CsAlTiO4 (Imm2) by r²SCAN → net spin moment 0.00 μB per atom
Zn15Nd2Ge2 (R-3m, No. 166) by r²SCAN → formation energy per atom -0.23 eV per atom
NpSc6O12 (R-3, No. 148) by r²SCAN → compression modulus 170 GPa
ZnHgSeS (R3m, No. 160) by G₀W₀@r2SCAN (with r2SCAN's spin-orbit coupling added) → calculated minimum direct band gap (G0W0+SOC) 0.55 eV, calculated direct QP gap minus fundamental QP gap (G_0W_0, SOC included) 0.00 eV
TaCuK2Se4 (Fddd, No. 70) by strained cells' stresses (r2SCAN) → longitudinal elastic stiffness given to AMSET 32 GPa
Cu(ClO3)2 (P21) by r2SCAN+U → crystal density 3.05 g/cc, ΔE vs. competing phases 109 meV atom⁻¹
In3Mg2Y (Cmmm, No. 65), (110)-oriented surface by r²SCAN → surface energy γ 0.79 J/m2
strontium lutetium oxide (Pnma, No. 62) by r²SCAN → net spin moment 0.00 μB per atom
W3Fe3C (Fd-3m) by r²SCAN → plasma frequency anisotropy ωp,mid/ωp,max along the principal axes 1, solar-weighted absorptance of a planar surface 39 %, T_vis (daylight, 200 nm thick film) 0.00 %, Q_LSP (−ε′/ε″) at 555 nm 0.03, reflectance (555 nm) 59 %, polarised reflectance contrast ΔR at 555 nm 0 points
MoLu2O6 (C2/c, No. 15) by HSE → high-frequency dielectric constant 4.15, frequency of the softest optical mode at the Brillouin-zone center 68 1/cm, highest zone-centre phonon wavenumber with the longitudinal-optical (LO) correction 912 1/cm
zircon-type lutetium orthovanadate (I4_1/amd, No. 141) by r²SCAN → volume 12.8 Å³ per atom [measured: volume 12.80 Å³/atom (298 K, diffraction)]
BaCu2Se2 (Pnma) by r2SCAN+rVV10 → lattice contribution to the thermal conductivity along a at 300 K (Boltzmann transport, r2SCAN functional) 0.75 W/m-K, b-axis κl at T = 300 K obtained by solving the BTE with the r²SCAN functional 1.02 W/m-K, lattice contribution to the c-axis thermal conductivity at 300 K from Boltzmann transport theory at the r2SCAN level 0.83 W/m-K, phonon mean free path at 50% cumulative lattice thermal conductivity at 300 K (BTE, r2SCAN) 14.1 nm, isotropic average of the lattice thermal conductivity tensor at 300 K without isotopic disorder (phonon Boltzmann equation, r2SCAN meta-GGA) 0.87 W/m-K, four-phonon scattering rate of heat-carrying phonons normalized to their total rate at 300 K (Boltzmann equation, r2SCAN functional) 13.0 % [measured: thermal conductivity 1.06 W/(m K) (polycrystal, 97% dense, 303 K, laser flash), thermal conductivity 0.68 W/(m K) (polycrystal, 94% dense, 295 K, laser flash)]
MoLaO3 (Pnma, No. 62) by a symmetry test for piezoelectricity → max. harvester FoM e31,f²/ε 0.0 GPa, dh 0.0 pC/N, maximum shear piezoelectric coefficient 0.0 pC/N, max. thickness-shear k² 0.0 %
VAl2O5 (C2/c, No. 15), temperature: 300 by r2SCAN+U → four-phonon contribution to the total scattering rate of heat-carrying phonons at 300 K (BTE, r2SCAN+U) 3.8 %, thermal-conductivity-weighted median phonon mean free path Λ50 at 300 K (Boltzmann transport, r2SCAN with Hubbard U) 43.9 nm
Lu3Sb2S (P-3m1) by Eliashberg theory (on r2SCAN's linear response, with PBEsol's spin-orbit correction) → γ (r2SCAN, with SOC correction if any) 4.88 mJ/(mol K²), anisotropic Migdal–Eliashberg critical temperature Tc (r²SCAN, SOC-corrected where applicable) 0.0 K, electron-phonon interaction constant λ 0.36, isotropic Migdal–Eliashberg critical temperature 0.0 K, electron–phonon coupling constant times mean square phonon energy (r2SCAN, including any spin–orbit correction) 82 meV², α²F-weighted log-average phonon energy from r2SCAN, including any correction for SOC 11.6 meV
Ti5NbC3 (C2/m) by r²SCAN → net spin moment 0.00 μB per atom
SnTiO4 (P-42_1m, No. 113), temperature: 300 by r2SCAN+U → lattice thermal conductivity along the most conductive direction at 300 K (BTE, r2SCAN+U) 11.48 W/m-K, orientation-averaged κph at 300 K with all elements monoisotopic (Boltzmann transport, r2SCAN with a Hubbard U correction) 11.03 W/m-K, four-phonon contribution to the total scattering rate of heat-carrying phonons at 300 K (BTE, r2SCAN+U) 8.2 %, thermal-conductivity-weighted median phonon mean free path Λ50 at 300 K (Boltzmann transport, r2SCAN with Hubbard U) 27.9 nm, κph,a (300 K, r2SCAN+U BTE) 10.63 W/m-K, κ_lat,b (300 K, BTE, r²SCAN+U) 10.63 W/m-K
Pb3Zr5Si (P6_3/mcm, No. 193) by r²SCAN → volume 22.0 Å³ per atom
PdBaGe (P2_13, No. 198) by r²SCAN → rms electron velocity at the Fermi level 4.58 10⁵ m/s, unscreened plasma frequency along a 2.15 eV, b-axis plasma energy ħω_p 2.15 eV, ωp,c 2.15 eV
Ca4MgZn(AsO4)4·4H2O (P-1, No. 2) by Boltzmann equation in the hybrid HSE06 → coherence (tunnelling) conductivity normalised to total κL at 300 K (HSE06 + BTE) 22.00 %, ratio of largest to smallest principal lattice thermal conductivity at 300 K from the phonon Boltzmann equation at the HSE06 level 1.51, smallest principal value of the HSE06 BTE lattice thermal conductivity tensor at 300 K 1.95 W/m-K, avg. phonon linewidth/frequency (300 K, BTE, HSE06) 2.90 %, directionally averaged HSE06 κL at 300 K 2.47 W/m-K
ErB2C2 (P4/mbm, No. 127) by r²SCAN → r2SCAN square-wire resistivity ρ (w = 8 nm, T = 300 K, any SOC correction included) 35.4 μΩ cm, τ_Drude (300 K, r2SCAN, SOC-corrected where applicable) 9.8 fs, phonon contribution to the electrical resistivity at 77 K (Ziman formula) 1.42 μΩ cm, unscreened free-carrier plasma energy (r2SCAN meta-GGA, any SOC correction included) 5.35 eV, relative increase in electron-phonon resistivity with temperature at 300 K in r²SCAN (spin-orbit correction included, if any) 0.471 % per K, resistivity along the most resistive direction divided by that along the least resistive (r²SCAN, any spin-orbit correction included) 1.03
SnGeS4 (P2/m, No. 10) by vdW-DF3-opt2 → crystal density 4.16 g/cc, ΔE vs. competing phases 62 meV atom⁻¹
Na2MoO4 (Fd-3m) by r²SCAN → crystal density 3.67 g/cc, ΔE vs. competing phases -103 meV atom⁻¹, cohesive energy 4.97 eV per atom [measured: density 3.6 g/cm³ (cubic, H1_1 type)]
Mg4Ga2N (I41/amd) by r²SCAN → crystal density 3.71 g/cc, ΔE vs. competing phases -3 meV atom⁻¹, cohesive energy 2.92 eV per atom, total DOS at the Fermi energy 0.11 per eV per atom
HgP2 (P6_3/mmc, No. 194) by Boltzmann transport at a constant relaxation time (r2SCAN's bands fitted to HSE06's, with spin-orbit coupling) → n-type Seebeck coefficient S (CRTA, n = 10²¹ cm⁻³, T = 600 K) -69 μV/K, conductivity effective mass m*c at 600 K for a hole concentration of 10²¹ cm⁻³ 0.41 m_0, thermoelectric power for 10²¹ holes/cm³ at 600 K assuming a constant relaxation time 125 μV/K, n-type power factor anisotropy at 600 K (best-axis peak over worst-axis value at the same doping) 2.0, ratio of the maximum p-type power factor along the best axis to the worst-axis power factor at the same carrier concentration and 600 K 1.0, electron complexity factor at 600 K and n = 10²¹ cm⁻³ 11.0
211 MAX phase AlTa2C by G₀W₀@r2SCAN → G0W0 electron lifetime at 2 eV 8.6 fs, electron λ_inel (2 eV, G₀W₀) 4.1 nm, electron λ_inel (5 eV, G₀W₀) 0.8 nm, G0W0 hole lifetime at 2 eV 12.5 fs, hole λ_inel (2 eV, G₀W₀) 4.6 nm
Rh2Ni (Immm, No. 71) by r²SCAN → calculated Eg 0.00 eV
lithium samarium molybdate (I-4, No. 82), (100)-oriented surface by r²SCAN → surface energy γ 0.88 J/m2
Sn2Pd3Sb (Cmcm, No. 63) by r2SCAN+rVV10 → net spin moment 0.00 μB per atom
SrRh2Ga5 (Immm) by r²SCAN → crystal density 7.20 g/cc, ΔE vs. competing phases 36 meV atom⁻¹, cohesive energy 3.95 eV per atom, total DOS at the Fermi energy 0.42 per eV per atom
CuHo5S4 (I4/m, No. 87), temperature: 300, mass of: S, mass: 126.0 by Boltzmann equation in the hybrid HSE06, with S's mass set to 126 → average phonon linewidth-to-frequency ratio at 300 K from the HSE06 Boltzmann transport equation with the mass of one element altered 0.48 %, relative coherence contribution to the lattice thermal conductivity at 300 K (BTE, HSE06, mass of one element modified) 1.11 %, relative contribution of four-phonon processes to the scattering of heat-carrying modes at 300 K, from the HSE06 Boltzmann transport equation with the atomic mass of one element modified 9.9 %, 50% heat accumulation mean free path Λ50 at 300 K from the Boltzmann transport equation (HSE06, mass substitution on one element) 45.7 nm
In5Y3O12 (Ia-3d, No. 230), (100)-oriented surface by r²SCAN → surface energy γ 1.20 J/m2